Computed values

Task: estimate the PBE0 result for Ge13Sn (space group Cm, monoclinic) ((010) plane strained biaxially by -2%).
Answer: theoretical electronic band gap 0.77 eV

Task: estimate the rev-vdW-DF2 result for Br2I2PbSn (space group Pm, monoclinic) ((001) plane strained biaxially by +0.8%).
Answer: theoretical electronic band gap 1.68 eV

Q: What does HSE give for Al2PSb (space group P-4m2, tetragonal) (+2.4% axial strain along [100] at fixed cross-section)?
A: The theoretical electronic band gap is 1.09 eV.

Q: What does HSE give for BiIn3O6 (space group R3)?
A: The theoretical electronic band gap is 2.92 eV.

Task: estimate the PW91 result for Y2ScInN4 (space group I-4m2) (+1.5% biaxial strain in the (001) plane).
Answer: theoretical electronic band gap 0.87 eV

Task: estimate the HSE06@PBE result for Be2ClGaN2 (space group P-6m2, hexagonal).
Answer: theoretical electronic band gap 2.08 eV

Task: estimate the HSE06@PBE result for monoclinic zirconia.
Answer: theoretical electronic band gap 5.61 eV
Measurements on ZrO2 (P21/c) find a band gap of 5.5 eV.

Q: What does HSE06@PBE give for c-hafnium oxide?
A: The theoretical electronic band gap is 5.54 eV.
In the lab, HfO2 (monoclinic, P21/c) shows a band gap of 5.7 eV.

Task: estimate the GW (G₀W₀@PBE) result for Hf2O8TiZr (space group P-4m2, tetragonal) ((001) plane strained biaxially by +2.4%).
Answer: theoretical electronic band gap 3.84 eV

Q: What does HSE give for Ga3AlAs4 (space group Amm2) (+6.75% shear strain between [100] and [010])?
A: The theoretical electronic band gap is 1.15 eV.
As measured, Ga0.75Al0.25As (alloy, F-43m) has a band gap of 1.81 eV (film, 300 K, direct, reflectivity).

Q: What does r2SCAN+rVV10 give for O4TaV (space group R-3m, rhombohedral)?
A: The theoretical electronic band gap is 1.30 eV.

Q: What does TPSS give for B4LiNa7O10 (space group P1, triclinic) ((001) plane strained biaxially by -1%)?
A: The theoretical electronic band gap is 4.08 eV.

Task: estimate the GGA-PBE result for PtS4Zr (space group P2/m, monoclinic) (-4.5% axial strain along [010] at fixed cross-section).
Answer: theoretical electronic band gap 0.59 eV

Task: estimate the GGA-PBEsol result for GePd2Si (space group P4mm, tetragonal) (+1.5% shear deformation between [110] and [001]).
Answer: theoretical electronic band gap 0.00 eV

Task: estimate the GW (G₀W₀@PBE) result for tetragonal perovskite barium titanate (in the unit cell of PbTiO3).
Answer: theoretical electronic band gap 3.58 eV
As measured, unstrained BaTiO3 (perovskite, P4mm) has a band gap of 3.3 eV (approximate).

Q: What does HSE give for cubic perovskite calcium titanate?
A: The theoretical electronic band gap is 3.37 eV.
When CaTiO3 (Pnma) is measured, the band gap is 3.24 eV (powder, diffuse reflectance).